Computed values

Q: What does r²SCAN give for Ba7Sr8BiO2(O2)15 [P1]?
A: The incompressibility is 66 GPa.

Task: estimate the the study of a defect (r2SCAN+rVV10, against HSE06's band edges, with one trapped carrier's self-interaction removed) result for P-site C in Mg2Sn2AsP3 [C2, monoclinic].
Answer: energy of formation of the defect with the Fermi energy at the gap centre, in the growth limit that favours it 2.58 eV and defect formation energy at mid-gap on the lowest-energy site under the most favorable growth conditions 2.58 eV

Task: estimate the r2SCAN+U result for NaNdFeWO6 [P21, monoclinic] (remark: 4f moments left out).
Answer: highest magnetic moment on any atom 3.42 μ_B, saturation magnetization 0.00 T and energy change from FM to the most stable non-FM ordering -5 meV per magnetic atom

Task: estimate the GGA-PBEsol result for the Nd3B2N4(110) surface [Immm, orthorhombic].
Answer: work function 2.58 eV

Q: What does GGA-PBEsol give for Ni7PdSi8 [P-1, triclinic]?
A: The modulus of rigidity is 81 GPa and the E is 211 GPa.

Q: What does r²SCAN give for Ag8In3 [C2/m, monoclinic]?
A: The incompressibility is 90 GPa.

Task: estimate the r²SCAN result for RuZn6 [Fm-3m, cubic].
Answer: ΔEf -0.16 eV per atom

Q: What does r2SCAN+rVV10 give for the Ag8In7RhTe8Se8(10-1) surface [C2, monoclinic]?
A: The specific surface energy is 0.43 J m-2.

Q: What does RPBE give for the Pd12Cu6Ga(0001) surface [R-3, rhombohedral]?
A: The DFT (RPBE) adsorption energy for H* is -0.48 eV, the adsorption energy of OH calculated with the RPBE functional is 0.58 eV and the H adsorption energy minus OH adsorption energy (RPBE) is -1.06 eV.

Q: What does r²SCAN give for the (10-10) surface of Hf3Al [P63/mmc]?
A: The specific surface energy is 2.09 J m-2.

Q: What does r²SCAN give for the Na2AgF4(10-2) surface [P21/c, monoclinic]?
A: The specific surface energy is 0.28 J m-2.

Q: What does r²SCAN give for Gd2Ru2In [Immm, orthorhombic]?
A: The modulus of rigidity is 33 GPa and the E is 91 GPa.

Q: What does r²SCAN give for ZrCrGe2 [Pbam, orthorhombic]?
A: The mass per unit volume is 7.22 g/cm3, the decomposition energy (negative if stable) is -13 meV/atom, the cohesive energy is 4.72 eV per atom and the Fermi-level density of states is 0.55 per eV per atom.

Q: What does r2SCAN+rVV10, against HSE06's band edges give for interstitial H in LiCaAs [Pnma]?
A: The deepest defect level measured from the nearest band edge is 0.46 eV, the position of the defect's donor level below E_CBM is 1.34 eV, the acceptor ionization energy ΔEA from the valence band edge is 0.46 eV and the H⁺ interstitial formation energy at the valence band edge is 1.08 eV.

Q: What does G0W0 with spin-orbit coupling give for Ba3Hf2O7 [I4/mmm]?
A: The calculated band gap is 5.67 eV.

Task: estimate the r²SCAN result for the V3GaN(131) surface [Cmcm, orthorhombic].
Answer: specific surface energy 2.17 J m-2

Task: estimate the r2SCAN+U result for Sc11W12SbO48 [P2/m, monoclinic].
Answer: volume per atom 11.8 Å³/atom

Q: What does r2SCAN+D4 give for TaMoS4 [Pm, monoclinic]?
A: The highest magnetic moment on any atom is 0.25 μ_B, the saturation magnetization is 0.00 T and the energy change from FM to the most stable non-FM ordering is -13 meV per magnetic atom.

Task: estimate the r²SCAN result for GeSiS3 [P21/c, monoclinic].
Answer: ΔEf -0.55 eV per atom

Q: What does r²SCAN give for a F interstitial in Hf2Ti3Si4 [P21/c, monoclinic]?
A: The F–host binding energy for a single guest atom is 2.15 eV, the relaxation volume Ω_rel of an interstitial fluorine atom is 9.8 Å3 and the total magnetic moment of the cell with one extra F atom relative to the pristine cell is 0.00 μ_B.

Task: estimate the r2SCAN+rVV10 result for the β-strontium monoaluminate(11-20) surface [P6322, hexagonal] (remark: the crystal distorts in a learned potential).
Answer: semilocal ionization energy 6.46 eV and electron affinity (semilocal DFT) 2.47 eV

Task: estimate the r2SCAN+rVV10 result for the Mg2Ga2Se3S2(0001) surface [P-3m1, trigonal].
Answer: ionization energy 5.14 eV

Q: What does r²SCAN give for the Ba3W2O9(11-26) surface [R-3c, rhombohedral]?
A: The specific surface energy is 0.60 J m-2.

Task: estimate the r²SCAN result for HfCu2 [P6/mmm, hexagonal].
Answer: modulus of rigidity 56 GPa and E 149 GPa

Q: What does HSE06 give for Hf2ZrN4 [C2/m]?
A: The calculated band gap is 1.82 eV.

Q: What does PBEsol against the same structure relaxed again give for SrGa2Ge2O8 [C2/c] (compare: structure)?
A: The PBEsol energy above the lower-energy polymorph reported for this attempt is 25 meV/atom.

Task: estimate the HSE06 with independent particles, at 589 nm result for Cu2MgSiS4 [Pmn21] (wavelength: 589).
Answer: HSE06 refractive index at 589 nm (for photon energies below the direct gap) 2.42 and HSE06 birefringence at 589 nm (if below the direct band gap) 0.058

Q: What does r²SCAN give for Zr5GaSn3 [P63/mcm, hexagonal]?
A: The mass per unit volume is 7.59 g/cm3, the decomposition energy (negative if stable) is -62 meV/atom, the cohesive energy is 5.29 eV per atom and the Fermi-level density of states is 0.62 per eV per atom.

As measured, NaInS2 (R-3m) has a volume of 20.76 Å³/atom (diffraction).
Q: What does r²SCAN give for NaInS2 [R-3m, rhombohedral]?
A: The volume per atom is 21.0 Å³/atom.

Q: What does r²SCAN give for the Gd12Al20O47S(001) surface [P1, triclinic]?
A: The specific surface energy is 1.64 J m-2.

Q: What does r²SCAN give for CePdAs [P63/mmc, hexagonal]?
A: The volume per atom is 21.8 Å³/atom.

Measurements on BaNd2CoO5 (Immm) find a volume of 14.87 Å³/atom (diffraction).
Q: What does r²SCAN give for BaNd2CoO5 [Immm]?
A: The volume per atom is 14.9 Å³/atom.